Simulation summary

| Compound | Space group | Case | Functional | Remark | Result | experiment |
|---|---|---|---|---|---|---|
| titanium chromium nitride Ti7CrN8 | No. 164 | - | SevenNet-l3i5 (machine-learned potential) | - | bulk modulus K 274 GPa | - |
| Fe-Co compound FeCo7 | No. 35 | uniaxial ε_[010] = +2%, ε⊥ = 0 | DFT (PBE) | - | net magnetic moment μ 1.72 μ_B/atom | - |
| CdMgSSe | No. 156 | - | DFT (PBE) | without LO-TO splitting | highest Γ-point phonon frequency 292 cm-1 | - |
| tetragonal strontium stannate | No. 140 | - | DFT (PBE) | - | static dielectric constant 21.7 | SrSnO3 (perovskite, Pnma): static permittivity 18 (ceramic, 293 K, at 1 MHz) |
| InCs3I3Br3 | No. 160 | under 1 GPa | PET-OMAD-S (machine-learned potential) | - | volume per atom 43.9 A^3/atom | - |
| SnSi5C6 | No. 156 | +1.5% axial strain in the [11-20] direction | DFT-LDA | - | hole conductivity effective mass (directional harmonic mean) 0.616 m_0; elastic strain energy 3.190 meV/atom; σ_uniaxial (tensile > 0) 6.045 GPa | - |
| Zn6SSe5 | Cm | - | DFT-LDA | - | formation enthalpy -0.72 eV/atom | - |
| InBNP | No. 160 | - | SevenNet-l3i5+D3(BJ) (machine-learned potential) | - | volume per atom 14.0 A^3/atom | - |
| indium gallium arsenide In4Ga3As7 | No. 160 | under biaxial strain of -3% in the (0001) plane, other dimensions fixed | DFT (PBEsol) | - | calculated energy gap 0.00 eV | - |
| 3R-copper aluminum oxide | - | -1.2% (0001) biaxial strain | DFT (PBE) | - | volume per atom 10.1 A^3/atom | unstrained CuAlO2 (R-3m): volume 10.04 Å³/atom (diffraction) |
| TiSiC2 | R3m | - | DFT (PBEsol) | - | hole conductivity effective mass (directional harmonic mean) 1.370 m_0; Voigt–Reuss–Hill shear modulus 63.96 GPa; VRH Young's modulus 172.5 GPa; C11 349.4 GPa; C12 113.5 GPa | - |
| hafnium oxide (HfO2) | No. 137 | - | DFT (PBE) | - | static dielectric constant 135.4 | HfO2 (phase not stated): static permittivity 25 (gate dielectric) |